Formula, Symmetry, Case, measured, Theory, Result
ScGa3O6, R3, -, -, SevenNet-0 (machine-learned potential), arithmetic mean of the Voigt and Reuss shear moduli 72.47 GPa; Hill Young's modulus E_H 192.9 GPa; elastic stiffness constant C11 319.3 GPa; elastic stiffness constant C12 162.9 GPa; elastic stiffness constant C13 120.6 GPa; elastic stiffness constant C33 279.5 GPa
cotunnite-type calcium difluoride(0 1 0), -, 5.5 Å thin film, "CaF2 (Fm-3m): ionisation energy 11.96 eV (printed as work function, counted from valence band top)", DFT-PBEsol, ionization potential 8.35 eV
hcp elemental ruthenium(10-10), -, 14.1 Å thin film, -, DFT-PBE, average DOS within approximately ±0.2 eV of the Fermi level 1.225 states/eV per atom
ordered W0.5Mo0.5O3, Pmma, -, -, DFT-PBEsol, V/N 13.9 Å³ per atom
SnGeSi4, Imm2, -, -, DFT-PBE, average electron effective mass 0.25 m_e
HfSiS, P4/nmm, "neutral Si interstitial, under -1% of biaxial strain in the (001) plane, 24-atom cell", -, DFT-PBEsol, theoretical HOMO-LUMO gap 0.000 eV
Ti5Te4, I4/m, -, volume 21.65 Å³/atom (diffraction), PET-OMat-S (machine-learned potential), V/N 21.8 Å³ per atom
titanium monoaluminide(1 0 0), P4/nmm, 5.6 Å thin film, -, DFT (LDA), average DOS within approximately ±0.2 eV of the Fermi level 1.000 states/eV per atom
Mg2ZnO3, C2/m, -, -, MACE-MPA-0 (machine-learned potential), V/N 9.8 Å³ per atom
ordered Hf0.25Ti0.25Zr0.5O2, C222, -, -, DFT-PBEsol, formation energy from the elements -3.44 eV/atom
PtS2, P-3m1, "sheet, 2 layers", -, HSE03, ionization potential 5.98 eV
NaTiO2, R3m, "neutral missing oxygen atom (3-fold site), periodic cell with 28 atoms", -, DFT-r2SCAN, average outward displacement of the defect's nearest neighbors -0.051 Å; maximum host-atom displacement 0.055 Å
InNbP2Br2, Pm, "ultrathin sheet, 1L", -, PBE+D3(BJ), ionization potential 5.80 eV
2H-lanthanum(II) bromide, -, "titanium dopant on a lanthanum site, site fraction 1/8", -, PBE+D3(BJ), energy of substitution 1.80 eV
ordered MgCl1.5Br0.5, P-6m2, -, -, PET-OMAD-S (machine-learned potential), lowest optical-branch frequency at the BZ center (negative for an imaginary mode) 47.26 cm⁻¹
Te8Se, C2, "(100) surface, 7.4 Å film", -, DFT-PBEsol, ionization potential 4.85 eV